Calculated properties

Crystal  Symmetry  Case  Theory  Remark  Result  observed
cubic CrRb3H6  Fm-3m  (110) surface plane, 9.3 Å slab  r2SCAN+rVV10  doubtful: it includes the strain energy of another functional's geometry  surface formation energy 0.46 J/m2  -
tetragonal VInCd2As4  I-4  Mo-for-vanadium substitution, sublattice concentration 1/4  DFT (r2SCAN)  doubtful: it includes the strain energy of another functional's geometry  ΔE_sub 0.84 eV  -
tetragonal Rh2ZrHf3  P4/mmm  (110) surface plane, 6.9 Å slab  hybrid DFT (HSE06)  doubtful: it includes the strain energy of another functional's geometry  surface formation energy 1.67 J/m2  -
L12 MnPt3  Pm-3m  Al substituting for Mn, 1 in 8  DFT-PBEsol  -  average DOS within approximately ±0.4 eV of the Fermi level 0.768 states/eV per atom; electron spin polarization in an energy window around E_F 31.17 %; total spin magnetic moment of the cell 28.86 μ_B; maximum local spin moment 3.670 μ_B  -
hexagonal GaV2C  P6_3/mmc  (10-10) surface plane, 7.5 Å slab  DFT (r2SCAN)  -  surface formation energy 3.09 J/m2  -
cubic AlY3O  Pm-3m  Lu-for-Y substitution, sublattice concentration 1/24  PET-MAD-S 1.6 (machine-learned potential)  -  ΔE_sub 0.04 eV  -
rhombohedral TiNb2Hf2C5  R-3m  Zr-for-Hf substitution, 16.7% Zr-doped  DFT-PBEsol  -  average DOS within approximately ±0.4 eV of the Fermi level 0.263 states/eV per atom  -
tetragonal ZnAuMg6  I4/mmm  -  OFR2  doubtful: it includes the strain energy of another functional's geometry  E_f -0.16 eV per atom  -
tetragonal SnInLa14  P4/mmm  -  hybrid DFT (HSE06)  -  average DOS within approximately ±0.4 eV of the Fermi level 1.048 states/eV per atom  -
monoclinic GaInFe16  C2/m  -  DFT (r2SCAN)  -  average DOS within approximately ±0.4 eV of the Fermi level 0.672 states/eV per atom; electron spin polarization in an energy window around E_F -51.72 %; maximum local spin moment 2.865 μ_B  -
tetragonal TiSn2O4  P4_2/mbc  Mo-for-Sn substitution, sublattice concentration 1/8  hybrid DFT (HSE06)  -  theoretical widest DOS gap near the Fermi level E_F 0.582 eV; theoretical E_LUMO − E_HOMO 0.000 eV; total spin magnetic moment of the cell 4 μ_B; maximum local spin moment 1.629 μ_B  TiSn2O4 (P42/mbc): optical gap = 1.5 eV (roughly, the onset of the photovoltage, at an unstated temperature, by surface photovoltage spectroscopy, on a powder)
α-Ga2O3  R-3c  Cd substituting for Ga, 1 in 28  DFT (LDA)  -  theoretical widest DOS gap near the Fermi level E_F 2.330 eV; theoretical E_LUMO − E_HOMO 0.000 eV  undoped Ga2O3 (α, corundum, R-3c): band gap = 5.1 eV
orthorhombic MgSiPAs  I2_12_12_1  -  hybrid DFT (HSE06)  -  cell volume per atom 22.0 Å3/atom  -
cubic Li2O (lithium oxide)  Fm-3m  Ru-for-Li substitution, sublattice concentration 1/32  PBEsol+U+SOC  -  total spin magnetic moment of the cell 2.987 μ_B; maximum local spin moment 2.014 μ_B; largest absolute orbital contribution to an atom's magnetic moment 0.234 μ_B  -
rhombohedral ZnCuPt2Sc4  R-3m  (11-20) surface plane, 6.9 Å slab  DFT-PBEsol  -  theoretical band gap 0.00 eV  -
monoclinic Fe2P2O7 (ferrous pyrophosphate)  C2/m  Ge-for-P substitution, sublattice concentration 1/6  DFT (r2SCAN)  -  average distance from the dopant site to its 4 nearest neighbors 1.743 angstrom  -